Simulation summary

## TiRh<sub>2</sub>Si (space group Fmmm)
OFR2 results
cell volume per atom: 13.5 Å3/atom

## Cs2AcLaS3O (space group Pm)
DFT (r2SCAN) results
⟨d<sub>NN</sub>⟩ (O site, 3-fold coordination): 2.475 Å

## Cd<sub>2</sub>GeTe<sub>4</sub> (space group I-4)
r²SCAN+rVV10 results
remark: doubtful: it includes the strain energy of another functional's geometry
heat of formation: -0.30 eV atom⁻¹

## BaCaPF (space group P4/nmm)
SevenNet-l3i5+D3(BJ) (machine-learned potential) results
heat of formation: -2.13 eV atom⁻¹

## Cd<sub>2</sub>Be<sub>2</sub>S<sub>3</sub>Se (space group Amm2), at 5 GPa
CAM-B3LYP results
computed E<sub>g</sub>: 5.45 eV

## NiAgIn<sub>4</sub> (space group P4/mmm)
r²SCAN-L results
cell volume per atom: 22.2 Å3/atom

## W2MoSi2C5 (space group P3m1)
DFT (r2SCAN) results
cell volume per atom: 11.8 Å3/atom

## Ti<sub>2</sub>LiSn (space group Cmmm)
DFT-PBEsol results
cell volume per atom: 16.7 Å3/atom

## zircon-type ScVO<sub>4</sub> (space group I4<sub>1</sub>/amd), at 2 GPa
DFT-PBEsol results
remark: without LO-TO splitting
highest phonon wavenumber at q = 0 (without LO–TO splitting): 934 cm⁻¹
measured: ScVO4 (I41/amd) at ambient pressure: highest zone-centre phonon = 914.2 cm⁻¹ (powder, Raman)

## Zn<sub>3</sub>SnTe<sub>4</sub> (space group I-42m)
SCAN0 results
computed E<sub>g</sub>: 1.46 eV

## CoNiCu<sub>8</sub> (space group P2/m)
DFT-PBEsol results
bulk modulus K: 180 GPa

## Ti<sub>2</sub>MoSn (space group P4/mmm)
PET-OMat-S (machine-learned potential) results
heat of formation: -0.31 eV atom⁻¹